Computed values

Within r²SCAN, Ti3Be5 [P4/mmm, No. 123] is found to have a mass per unit volume of 3.40 g cm⁻³, a signed distance to the hull of all other phases (positive above) of 136 meV atom⁻¹, a cohesive energy (E_coh) of 4.23 eV atom⁻¹ and a DOS(EF) of 0.31 per eV per atom.
CsCo3Te3 [P6_3/m, No. 176] was studied in r²SCAN+rVV10, where its max. atomic moment equals 1.91 μ_B, its magnetization equals 0.00 T and its energy of the lowest non-ferromagnetic order relative to the ferromagnetic state equals -40.3 meV per magnetic atom.
Ti5Sn2S12 [C2/m] was studied in r²SCAN+rVV10, where its volume per atom equals 21.0 Å3/atom.
TlSrBr3 [Pnma, No. 62] was studied in r²SCAN+rVV10, where its volume per atom equals 35.3 Å3/atom.
Ba3NiOs2O9 [P-3m1, No. 164] was studied in r²SCAN+U, where its enthalpy of formation equals -2.17 eV atom⁻¹.
C2O2N2S2 [C2/c] was studied in r²SCAN+D4, where its enthalpy of formation equals -0.16 eV atom⁻¹.
Within r²SCAN+rVV10, HoCuF4 [Cmmm, No. 65] (remark: 4f moments left out) is found to have a magnetic moment per atom of 0.00 μ_B/atom.
CdSeO4·H2O [P2_1/c, No. 14] was studied in an optimally tuned hybrid (PBE-based), where its tuned percentage of short-range HF exchange equals 29.8 % and its Wannier spread Ω of the orbital used for tuning equals 0.86 Å².
Within GGA-PBE, chalcopyrite magnesium silicon arsenide [I-42d, No. 122] is found to have a magnetic moment per atom of 0.00 μ_B/atom.
TlSbB2O6 [Cc] was studied in r²SCAN, where its theoretical band-gap energy equals 3.80 eV.
Hf2Ti2Ag3 [I4/mmm, No. 139] was studied in r²SCAN, where its enthalpy of formation equals -0.05 eV atom⁻¹.
Within r²SCAN+rVV10, AgFeCl6 [P2/m, No. 10] is found to have a magnetic moment per atom of 0.00 μ_B/atom.
Within HSE06, on r²SCAN's cells, tetragonal CsAuI3 is found to have a rate of change of the HSE06 band gap with pressure of -394.0 meV per GPa.
Experimentally, CrCl3 (R-3) has an optical gap of 1.76 eV (single crystal, low-temperature absorbance). rhombohedral CrCl3 [R-3] was studied in r²SCAN+rVV10, where its theoretical band-gap energy equals 2.42 eV.
Experiment gives Ag2CrO4 (Pnma) a band gap of 1.82 eV (orthorhombic, powder, UV-vis diffuse reflectance). Ag2CrO4 [Pnma] was studied in HSE, where its theoretical band-gap energy equals 2.47 eV.
Within r²SCAN+D3, Li2HfTeO6 [R3, No. 146] is found to have a mass per unit volume of 6.62 g cm⁻³ and a signed distance to the hull of all other phases (positive above) of -12 meV atom⁻¹.
Within r²SCAN+rVV10, Cs2NaCl [I41/amd] is found to have a volume per atom of 58.5 Å3/atom.
In the lab, KCoO2 (P4/nmm) shows a density of 3.65 g/cm³ (tetragonal, powder, directly measured, not X-ray density). Within r²SCAN+rVV10, KCoO2 [P4/nmm, No. 129] is found to have a mass per unit volume of 3.87 g cm⁻³, a signed distance to the hull of all other phases (positive above) of 23 meV atom⁻¹ and a cohesive energy (E_coh) of 4.40 eV atom⁻¹.
Within r²SCAN+rVV10 fit to orders, Monte Carlo, CrVAs2O6 [P-31c, No. 163] (transition: Néel) is found to have a T_N (fit to magnetic configurations) of 214 K.
Within r²SCAN, Li5Ca2Zr3N7 [R3m, No. 160] is found to have an enthalpy of formation of -1.26 eV atom⁻¹.
Within r²SCAN, Rb2BiAuO4 [P-1] is found to have a magnetic moment per atom of 0.00 μ_B/atom.
Within HSE, aluminum fluoride oxide (AlOF) [Pnma, No. 62] is found to have a volume per atom of 10.2 Å3/atom.
Within r²SCAN, YAg2Ge2 [I4/mmm, No. 139] is found to have a mass per unit volume of 7.62 g cm⁻³, a signed distance to the hull of all other phases (positive above) of 40 meV atom⁻¹, a cohesive energy (E_coh) of 3.92 eV atom⁻¹ and a DOS(EF) of 0.20 per eV per atom.
2H-LiNbS2 was studied in GGA-PBE, where its theoretical band-gap energy equals 0.69 eV.